{"formula": "Pt5PbP", "sg": "P4/mmm", "case": "-2.4% biaxial strain in the (110) plane", "xc": "PET-OMat-S (machine-learned potential)", "average volume per atom [Å³/atom]": 16.4}
{"formula": "orthorhombic ordered V2Al0.5Ga0.5", "sg": "Cmmm, No. 65", "xc": "LAK", "average volume per atom [Å³/atom]": 14.3}
{"formula": "rhombohedral ordered PbSi2.5Ge1.5C2", "sg": "R3m, No. 160", "case": "at a pressure of 1 GPa", "xc": "PET-OMat-S (machine-learned potential)", "average volume per atom [Å³/atom]": 16.8}
{"formula": "monoclinic vanadium molybdenum oxide V2MoO8", "sg": "C2/m, No. 12", "measured": "V2MoO8 (Cmm2): volume 13.18 Å³/atom (diffraction)", "xc": "HSE06", "average volume per atom [Å³/atom]": 12.3}
{"formula": "rhombohedral yttrium scandium aluminum nitride Y3Sc3Al2N8", "sg": "R3m, No. 160", "case": "+1.5% [1-100] uniaxial strain", "xc": "HISS", "average volume per atom [Å³/atom]": 11.7}
{"formula": "monoclinic GeSn2Te3", "sg": "C2/c, No. 15", "xc": "r²SCAN", "average volume per atom [Å³/atom]": 30.4}
{"formula": "tetragonal ordered ScTiP0.5Sb0.5", "sg": "I4mm, No. 107", "xc": "PBEsol", "average volume per atom [Å³/atom]": 18.2}
{"formula": "monoclinic ordered SnS0.25Se0.75", "sg": "C2/m, No. 12", "case": "-0.8% [001] uniaxial strain", "xc": "optB86b-vdW", "average volume per atom [Å³/atom]": 26.3}